With RPBE, we obtain for the (100) face of monoclinic In3Sn (space group C2/m) a work function Φ of 3.73 eV.
With r2SCANh, we obtain for monoclinic AgSbSe3 (space group C2/m) a net magnetic moment μ of 0.00 Bohr magnetons per atom.
With r2SCAN, from the Fermi surface, we obtain for cubic PrCr2Al20 (space group Fd-3m) a direction-averaged plasma frequency of 3.04 eV.
With r2SCAN+rVV10, we obtain for tetragonal AgAlSiTe4 (space group I-4) a K0 of 35 GPa.
Calculations on Sr3Al2P4 (space group C2/c) with DFT-HSE06 yield a computed direct band gap of 1.95 eV.
Calculations on mercury incorporated on the tin sublattice (Hg_Sn) in orthorhombic Al2SnO5 (space group Cmcm) with the study of a defect (r2SCAN, against HSE06's band edges, with one trapped carrier's self-interaction removed) yield a defect formation energy at mid-gap under the most favorable growth conditions of 2.81 eV.
Calculations on monoclinic Ag2HgSiTeS3 (space group Cm) with DD-RSH-CAM with spin-orbit coupling yield a computed Eg^dir − Eg (DD-RSH-CAM) of 0.21 eV.
Calculations on Sr3Fe2O7 (space group I4/mmm) with r2SCAN+U yield a volume per atom of 12.4 Å³/atom. When Sr3Fe2O7 (P4/mmm) is measured, the volume is 12.60 Å³/atom (diffraction).
Calculations on the (11-20) face of rhombohedral CdInAsS (space group R3m) with r2SCAN+rVV10 yield an electron affinity χ from a semilocal functional of 4.63 eV and a semilocal ionization energy of 5.24 eV.
With DFT-r2SCAN, we obtain for monoclinic NaV3O8 (space group P21/m) a shear modulus G of 36 GPa and an elastic modulus of 88 GPa.
Calculations on cubic Mg3InN (space group Pm-3m) with DFT-r2SCAN yield a crystal density of 4.05 g/cm^3, a ΔE vs. competing phases of 100 meV per atom, a cohesive energy (E_coh) of 2.90 eV atom⁻¹ and a D(EF) of 0.26 per eV per atom.
With DFT-r2SCAN, we obtain for orthorhombic Zr3SiO (space group Cmcm) a shear modulus G of 93 GPa and an elastic modulus of 233 GPa.